HfTaMoC3 (space group C2/m) by WC -> density of states within about 0.4 eV of the Fermi level 0.390 states/eV per atom
ScLuTa2O8 (space group P2) by MACE-MPA-0 (machine-learned potential) -> bulk modulus 159 GPa
stannite copper cadmium tin sulphide (space group I-42m) by r²SCAN -> volume 21.2 Å³/atom
CuVPCl (space group Fmm2) by PBE+D3(BJ) (remark: not the ground state) -> density 5.034 g/cm³, mean distance to the nearest neighbour 2.428 Å, lattice constant a 6.877 Å, lattice constant b 9.596 Å, lattice constant c 7.235 Å, mean distance from the V site to its 8 nearest neighbours 2.660 Å
GeC (space group Imm2) by r2SCAN+D3(BJ) -> lattice constant a 3.226 Å, lattice constant c 5.612 Å, density 4.635 g/cm³, mean distance to the nearest neighbour 1.753 Å, shortest distance from Ge to another atom 1.868 Å
Al2InGaO6 (space group R3), on the lattice of Sc2InGaO6 by revTPSS -> calculated band gap 2.06 eV
WMoN2 (space group Pmm2), +2% biaxial strain in the (010) plane by r²SCAN -> density of states within about 0.2 eV of the Fermi level 0.546 states/eV per atom, mean Fermi velocity 5.317 10⁵ m/s
tantalum(V) oxide (space group Cmmm) by HSE06@PBE -> calculated smallest direct gap 4.558 eV; vs experiment: Ta2O5 (Amm2): band gap = 4.0 eV (powder, diffuse reflectance)
AlTiTaO6 (space group P42nm) by MACE-MPA-0+D3(BJ) (machine-learned potential) -> energy of formation -3.15 eV/atom
CoCuGeSi (space group Pm), -1.6% uniaxial strain along [010] by GGA-PBEsol -> lattice constant a 5.305 Å, lattice constant b 3.332 Å, lattice constant c 5.833 Å, density 7.189 g/cm³, mean distance to the nearest neighbour 2.310 Å, shortest distance from Ge to its first shell of neighbours 2.309 Å
NbRu2 (space group Fd-3m) by PET-MAD-S 1.6 (machine-learned potential) -> lowest optical phonon at the zone centre (negative if imaginary) -99.64 cm⁻¹
TiAlCo6 (space group P4/mmm) by MACE-MPA-0 (machine-learned potential) -> volume 11.6 Å³/atom
Sc3InN4 (space group C2/m) by GGA-PBEsol -> mean electron mass 0.48 m_e
GaTe, sheet by GGA-PBEsol -> ionization energy 5.34 eV
ordered Si1.5Ge1.5N4 (space group Pm) by CHGNet 0.3.0 (machine-learned potential) -> volume 11.7 Å³/atom
sodium ferrite (space group C2/m), +1% biaxial strain in the (001) plane by PBEsol+U -> largest spin moment on one atom 4.135 μB; vs experiment: unstrained NaFeO2 (β, Pna21): ordered moment = 4.2 μB (for Fe, 290 K)
InGa2Al2As5 (space group Cm), +1% biaxial strain in the (001) plane by GGA-PBE -> volume 25.0 Å³/atom
TiTaPt2Si4 (space group P2/m) by GGA-PBE -> calculated band gap 0.00 eV
ordered GaSe0.25S0.75 (space group P3m1), +0.5% biaxial strain in the (0001) plane by PBEsol+D3 -> hole mass (harmonic mean over directions) 0.307 m_e, energy relative to the unstrained cell 0.315 meV/atom, mean in-plane stress, positive in tension 0.650 GPa
InLiO (space group P4/mmm) by AM05 -> energy of formation -1.09 eV/atom
hcp nickel (space group P63/mmc) by PET-OMat-S (machine-learned potential) -> volume 10.8 Å³/atom; vs experiment: Ni (Fm-3m): volume = 10.94 Å³/atom (diffraction)
TiSiC2 (space group P3m1), +2% biaxial strain in the (0001) plane, other dimensions held by PET-OMat-S (machine-learned potential) -> energy relative to the unstrained cell 11.88 meV/atom, mean in-plane stress, positive in tension 7.646 GPa
disodium acetylide (space group I41/acd), +0.75% biaxial strain in the (001) plane by GGA-PBE -> lattice constant a 6.832 Å, lattice constant c 12.57 Å, density 1.584 g/cm³, mean distance to the nearest neighbour 1.944 Å, shortest distance from C to its first shell of neighbours 1.264 Å, longest distance from C to its first shell of neighbours 1.264 Å; vs experiment: unstrained NaC (I41/acd): a = 6.752, c = 12.637 Å (10 K, powder X-ray diffraction), density = 1.575 g/cm³ (288 K)
Sc2InAlN4 (space group R-3m) by GGA-PBEsol -> bulk modulus 213 GPa
chalcopyrite silver gallium ditelluride by GGA-PBEsol -> volume 29.8 Å³/atom; vs experiment: volume = 29.51 Å³/atom (diffraction)
HfZr3O8 (space group Amm2), -1% biaxial strain in the (010) plane by GGA-PBEsol -> volume 10.9 Å³/atom
hexagonal lanthanum(III) oxide by PBE0 -> calculated band gap 6.08 eV; vs experiment: band gap = 5.7 eV
ordered Sn0.1Si0.4Ge0.5 (space group Cm), -1.5% uniaxial strain along [010] by GGA-PBEsol -> lattice constant a 13.24 Å, lattice constant b 3.936 Å, lattice constant c 9.798 Å, density 4.426 g/cm³, mean distance to the nearest neighbour 2.411 Å, shortest distance from Sn to its first shell of neighbours 2.571 Å
Al3AsP2 (space group P3m1) by GW (G0W0@PBE) -> calculated band gap 1.96 eV
GeSi5C6 (space group P3m1) by GGA-PBE -> hole mass (harmonic mean over directions) 0.606 m_e
Ni3Cu3Sn2 (space group R-3m), at 5 GPa by GGA-PBEsol -> density of states within about 0.2 eV of the Fermi level 0.400 states/eV per atom
Cd3ZnS3Se (space group Pm), +1.5% uniaxial strain along [010] by GGA-PBEsol -> volume 24.3 Å³/atom